First-principles data

## TiNiSn (I-4m2), under +0.75% of biaxial strain in the (001) plane
LDA results
calculated max. energy gap near EF: 0.411 eV
calculated electronic gap between occupied and empty levels: 0.411 eV

## 6H-zinc sulphide, neutral Zn_i, calculated in a cell of 36 atoms
PBE0@PBE results
calculated max. energy gap near EF: 1.863 eV
calculated electronic gap between occupied and empty levels: 1.783 eV
experimental value: undoped ZnS (6H, P63mc): band gap = 3.84 eV

## Ca2WMoO8 (C2)
PBE0@PBE results
calculated max. energy gap near EF: 5.815 eV
calculated electronic gap between occupied and empty levels: 5.815 eV

## trigonal Sn2GeSeTe2 (P3m1, no. 156), neutral O_i, calculated in a cell of 24 atoms
r2SCAN+rVV10 results
calculated max. energy gap near EF: 0.306 eV
calculated electronic gap between occupied and empty levels: 0.046 eV

## triclinic Ag4Ga4S6TeSe (P1, no. 1), Mg_Ga (site 3 of 4), 12.5% Mg doping
r2SCAN0 results
remark: doubtful: differences from other cells or methods may come from unequal k-meshes, smearings or other settings
calculated max. energy gap near EF: 2.013 eV

## stishovite (SiO2) (P42/mnm)
PBE0@PBE results
calculated max. energy gap near EF: 8.437 eV
calculated electronic gap between occupied and empty levels: 8.437 eV
experimental value: optical gap = 8.75 eV (single crystal, 290 K, optical absorption threshold)

## ilmenite-type zinc metagermanate (R-3, no. 148), neutral Ge_i, calculated in a cell of 40 atoms
PBE0@PBE results
remark: doubtful
calculated max. energy gap near EF: 2.124 eV

## inverse spinel cadmium orthostannate (Imma, no. 74), neutral V_Cd (6-fold site), calculated in a cell of 28 atoms
revPBE results
calculated max. energy gap near EF: 0.268 eV
calculated electronic gap between occupied and empty levels: 0.000 eV

## trigonal W2SSeTe2 (P3m1, no. 156), neutral V_Se, calculated in a cell of 24 atoms
optB88-vdW results
calculated max. energy gap near EF: 0.337 eV
calculated electronic gap between occupied and empty levels: 0.337 eV

## baddeleyite-type TaNO, S_N, 25% S doping
mBJ results
calculated max. energy gap near EF: 2.244 eV
calculated electronic gap between occupied and empty levels: 0.000 eV
experimental value: undoped TaNO (P21/c): band gap = 2.5 eV

## orthorhombic W3MoSe8 (Pmm2, no. 25), S_Se (site 3 of 4), substitution level 1/16
r²SCAN results
calculated max. energy gap near EF: 0.918 eV
calculated electronic gap between occupied and empty levels: 0.918 eV

## Cs2Na2PBr (P4mm), Pb substituting for Na, 25% Pb
AM05 results
calculated max. energy gap near EF: 0.434 eV
calculated electronic gap between occupied and empty levels: 0.257 eV

## monoclinic Mg6CdZnO8 (P2/m, no. 10), neutral V_Mg (site 4 of 4), calculated in a cell of 32 atoms
HSE06+D3(BJ) results
calculated max. energy gap near EF: 3.728 eV
calculated electronic gap between occupied and empty levels: 0.000 eV
total spin magnetic moment of the cell: 2 μB
maximum spin magnetic moment on a single atom: 0.268 μB

## HfZr2S6 (P-3m1)
HSE06@PBE results
calculated max. energy gap near EF: 1.853 eV
calculated electronic gap between occupied and empty levels: 1.853 eV

## β-NaFeO2-type lithium indium selenide
HSEsol results
calculated max. energy gap near EF: 2.499 eV
calculated electronic gap between occupied and empty levels: 2.499 eV
experimental value: band gap = 2.86 eV

## zinc-blende InP (F-43m)
GGA-PBEsol results
calculated max. energy gap near EF: 0.671 eV
calculated electronic gap between occupied and empty levels: 0.671 eV
experimental value: band gap = 1.42 eV

## tungsten disulphide, P_S in a sheet, in-plane εxx = εyy = -2%, 1/24 substitution
revPBE results
calculated max. energy gap near EF: 1.871 eV
calculated electronic gap between occupied and empty levels: 0.000 eV

## Al4N3P (Pm), under +1.5% of biaxial strain in the (001) plane (on the ordered crystal's own axes)
RPBE results
calculated max. energy gap near EF: 0.624 eV
calculated electronic gap between occupied and empty levels: 0.624 eV

## Si9C8As (Cm), close pair
r²SCAN results
calculated max. energy gap near EF: 0.441 eV
calculated electronic gap between occupied and empty levels: 0.441 eV

## Sr3AsCl3 (Pm-3m), neutral H interstitial, 28-atom cell
GGA-PBEsol results
calculated max. energy gap near EF: 0.550 eV
calculated electronic gap between occupied and empty levels: 0.258 eV

## monoclinic Sc3Al2N5 (C2/m, no. 12), neutral Al_Sc (site 1 of 2), calculated in a cell of 30 atoms
HSE06 results
calculated max. energy gap near EF: 1.785 eV
calculated electronic gap between occupied and empty levels: 1.785 eV

## monoclinic Cd2MoWO8 (P2, no. 3)
GGA-PBEsol results
calculated max. energy gap near EF: 2.495 eV
calculated electronic gap between occupied and empty levels: 2.495 eV

## HfGe2SiO8 (P2), neutral O vacancy (next to 1 Ge, 1 Hf and 1 Si), 24-atom cell
HSE03 results
calculated max. energy gap near EF: 2.386 eV
calculated electronic gap between occupied and empty levels: 2.386 eV

## rhombohedral Sc2GaAlO6 (R3, no. 146)
HSE06 results
calculated max. energy gap near EF: 6.643 eV
calculated electronic gap between occupied and empty levels: 6.643 eV

## zinc-blende GaP (F-43m), As substituting for P, 1 in 16
HSE06@PBE results
calculated max. energy gap near EF: 2.262 eV
calculated electronic gap between occupied and empty levels: 2.262 eV
experimental value: undoped GaP (sphalerite, F-43m): band gap = 2.24 eV (298 K)

## rhombohedral Ge4SnSiN8 (R3m, no. 160)
LDA results
calculated max. energy gap near EF: 1.423 eV
calculated electronic gap between occupied and empty levels: 1.423 eV

## Ge2SiN4 (I-42d), neutral Ge-on-Si antisite, 28-atom cell
HSE06@PBE results
calculated max. energy gap near EF: 4.062 eV
calculated electronic gap between occupied and empty levels: 4.062 eV

## trigonal Sc5GaN6 (P-3m1, no. 164), neutral V_N (site 3 of 3), calculated in a cell of 48 atoms
GGA-PBEsol results
calculated max. energy gap near EF: 0.231 eV
calculated electronic gap between occupied and empty levels: 0.000 eV

## tetragonal Ti2Pt2SiGe (P-4m2, no. 115), Cu_Pt, substitution level 1/8
r²SCAN results
calculated max. energy gap near EF: 0.965 eV
calculated electronic gap between occupied and empty levels: 0.000 eV

## monoclinic MgZnGeO4 (C2/m, no. 12), N_O (site 1 of 3), 6.25% N doping
HSE06@PBE results
calculated max. energy gap near EF: 1.975 eV
calculated electronic gap between occupied and empty levels: 1.283 eV
total spin magnetic moment of the cell: 1 μB
maximum spin magnetic moment on a single atom: 0.202 μB

## SnSi4C5 (P3m1), In substituting for Sn, 1 in 4
GGA-PBEsol results
calculated max. energy gap near EF: 0.733 eV
calculated electronic gap between occupied and empty levels: 0.000 eV

## LuTlSe2 (R-3m), neutral Se vacancy, 28-atom cell
PBE0 results
remark: doubtful
calculated max. energy gap near EF: 1.398 eV